Calculated properties

Ga3PSe3 in C2221 by r2SCAN+rVV10 → mass density 4.89 g/cm^3, energy above the convex hull of competing phases 3 meV atom⁻¹, atomisation energy per atom 3.60 eV/atom
Ti2MoB4C in P-6m2 by r²SCAN → formation energy from the elements -0.85 eV/atom
Ti17N18 in P3m1 by r2SCAN+rVV10 → formation energy from the elements -1.92 eV/atom
SnSb2Te4 in R-3m by optB86b-vdW → vacuum level difference across the freestanding monolayer 0.00 eV
Re5RuN2 in P2/m by r²SCAN → bulk modulus B0 397 GPa
LaTe3 in Cmcm, (010) facet by r2SCAN+rVV10 → work function 5.21 eV [expt.: LaTe3 (Cmcm): work function 4.7 eV (film, 20 nm, (010) face, Kelvin probe force microscopy immediately after exfoliation)]
Pb3ZnTi4O12 in R3, (10-14) facet by r²SCAN → surface energy γ 0.61 J/m2
Pb8RhTi15O39F in Cm, (110) surface by r²SCAN → surface energy γ 0.59 J/m2
NiZn4 in Im-3m, (321) surface, no spin by r²SCAN → work function 4.29 eV
Te2Se in P63mc, H(i) by r2SCAN+rVV10, against HSE06's band edges → trap depth of the deepest defect level, relative to the nearest band edge 0.03 eV, depth of the donor charge transition level from the CBM 0.03 eV, acceptor ionisation energy (EA − EV) 0.78 eV, H⁺ interstitial formation energy at the valence band edge 0.71 eV
Ba2Si2Te in I-42d by r²SCAN → mass density 3.81 g/cm^3, atomisation energy per atom 4.09 eV/atom
Zn2Al in P-3m1 by r2SCAN+rVV10 → mass density 5.92 g/cm^3, energy above the convex hull of competing phases 26 meV atom⁻¹, atomisation energy per atom 2.34 eV/atom, total DOS at the Fermi energy 0.23 per eV per atom